[GFN1-xTB (tight binding)] orthorhombic boron nitride (space group #42), under biaxial strain of +0.5% in the (010) plane: calculated direct band gap = 3.816 eV; vs lab value: BN (hexagonal layered, P63/mmc): smallest direct gap 6.36 eV (film, 300 K, photocurrent excitation spectroscopy)
[r²SCAN+rVV10] LiBGeO4 (space group I-4), +0.8% biaxial strain in the (001) plane: calculated direct band gap = 5.596 eV
[LDA] trigonal Pb3Se2Te (space group #164): calculated direct band gap = 0.216 eV
[HSE06@PBE] rhombohedral GaBP2 (space group #160): calculated direct band gap = 2.100 eV
[GGA-PBEsol] rock-salt magnesium monosulfide (space group #225), uniaxially strained by -1.5% along [110]: calculated direct band gap = 3.682 eV
[PBE+D3(BJ)+SOC] perovskite barium metastannate, at p = 20 GPa: calculated direct band gap = 1.918 eV; vs lab value: BaSnO3 (Pm-3m) at ambient pressure: smallest direct gap 3.5 eV (single crystal, onset of direct absorption, approximate, ellipsometry)
[HSE06@PBE] rutile-type silicon(IV) oxide, uniaxially strained by -2% along [110]: calculated direct band gap = 7.713 eV; vs lab value: unstrained SiO2 (P42/mnm): optical gap 8.75 eV (single crystal, 290 K, optical absorption threshold)
[mBJ] trigonal Zn2SSe (space group #156), under biaxial strain of -0.8% in the (0001) plane: calculated direct band gap = 3.062 eV
[GGA-PBEsol] cubic trilithium antimonide (space group #225): calculated direct band gap = 2.449 eV; vs lab value: Li3Sb (Fm-3m): smallest direct gap 3.1 eV (film, optical)
[r²SCAN] Ga3P2As (space group P3m1): calculated direct band gap = 1.687 eV
[LDA] trigonal YScGaN3 (space group #156), in the YScInN3 lattice: calculated direct band gap = 1.806 eV
[HSE06@PBE] trigonal YGaN2 (space group #156), under biaxial strain of -3% in the (0001) plane: calculated direct band gap = 2.631 eV